DFT results

## TiPd2Bi (space group P4/mmm)
r²SCAN results
spectral reflectance R(λ) at 450 nm: 52 %
spectral reflectance R(λ) at 550 nm: 59 %
spectral reflectance R(λ) at 633 nm: 61 %
spectral reflectance R(λ) at 650 nm: 61 %

## RbK2AgO2 (space group Pnnm)
r²SCAN results
C11: 27.8 GPa
C12: 21.7 GPa
C13: 19.1 GPa
C22: 28.1 GPa
C23: 18.8 GPa
C33: 47.2 GPa

## Zn2MnPd2O8 (space group C2/m)
HSE results
theoretical VBM–CBM gap: 2.62 eV

## RbKZnPb (space group Amm2)
r²SCAN results
mean Bader atomic volume of rubidium: 33.7 Å3
mean Bader atomic volume of potassium: 27.4 Å3
mean Bader atomic volume of zinc: 34.8 Å3
mean Bader atomic volume of lead: 58.6 Å3

## Sc4Rh3Pt (space group R-3m)
r²SCAN results
CIE L*: 72
a* (CIELAB colour): 9
b*: 20
CIELAB chroma C*: 22

## CrGeTe3 (space group Cmc21)
r²SCAN+rVV10 results
volume per atom: 27.4 Å^3/atom
lab value: CrGeTe3 (R-3): volume = 27.36 Å³/atom (270 K, diffraction)

## NaAg2NiCl6 (space group P1)
r²SCAN+U shifted to the HSE06 gap results
theoretical absorption onset relative to the band gap: 0.09 eV
lowest photon energy with direct absorption coefficient α_dir ≥ 10 μm⁻¹: 0.75 eV
direct contribution to the absorption coefficient at 589 nm: 6.3 per μm
ideal solar conversion efficiency of a 0.5 micron thick PV cell without phonon-assisted absorption: 19.6 %

## In2U3Se6 (space group C2/m)
r²SCAN+rVV10 results
theoretical E_gap with SO coupling: 0.00 eV

## Fr3Pb4F12 (space group Im-3m)
r²SCAN results
nearest-neighbour Pb–F distance: 2.39 Å
nearest-neighbour Fr–F distance: 3.24 Å

## Zr2PdPtSn2 (space group Pm)
HSE results
theoretical lowest direct bandgap: 0.95 eV
theoretical E_gap with SO coupling: 0.79 eV
theoretical smallest direct gap including spin–orbit coupling (SOC): 0.87 eV

## Sr2MnNbO6 (space group I4/m)
r²SCAN+U shifted to the HSE06 gap results
ordinary refractive index at 589 nm: 2.34
n (E ∥ c, λ = 589 nm): 2.24

## Ti2MnFeIr2Al2 (space group P-4m2)
r²SCAN results
interband ε_2 at 0.5 eV: 40
interband ε_2 at 0.75 eV: 40
interband ε_2 at 1 eV: 26
interband ε_2 at 1.25 eV: 19
interband ε_2 at 1.5 eV: 17
interband ε_2 at 2 eV: 18

## C6H8MnO4S2 (space group P21212)
r²SCAN+rVV10 results
B/G: 1.86
P-wave velocity V_P: 4.47 km s⁻¹
transverse speed of sound: 2.50 km s⁻¹
average speed of sound: 2.79 km s⁻¹
Debye characteristic temperature: 386 K
minimal lattice thermal conductivity (k_min): 1.1 W m-1 K-1

## La2Cu3AuGa4 (space group P-4m2)
r²SCAN results
bare intraband plasma frequency ħω_p: 4.91 eV
lowest bare plasma energy over all polarisations: 4.24 eV
lowest plasmon energy: 13.03 eV
plasmonic quality factor −ε_1/ε_2 at 633 nm: 0.36
fraction of incident sunlight absorbed by an opaque specimen: 37 %
T_vis of a 10 nm film: 31 %

## Zr2RhPt5 (space group Pbam)
r²SCAN results
formation energy: -1.08 eV atom⁻¹

## C13H11N7O3 (space group P2/c)
r²SCAN+rVV10 results
C 2p electron count per atom (filled states): 2.5
centroid of the occupied C 2p PDOS (E_VBM = 0): -5.13 eV
H 1s electron count per atom (filled states): 0.6
centroid of the occupied H 1s PDOS (E_VBM = 0): -6.16 eV
O 2p electron count per atom (filled states): 4.7
centroid of the occupied O 2p PDOS (E_VBM = 0): -2.87 eV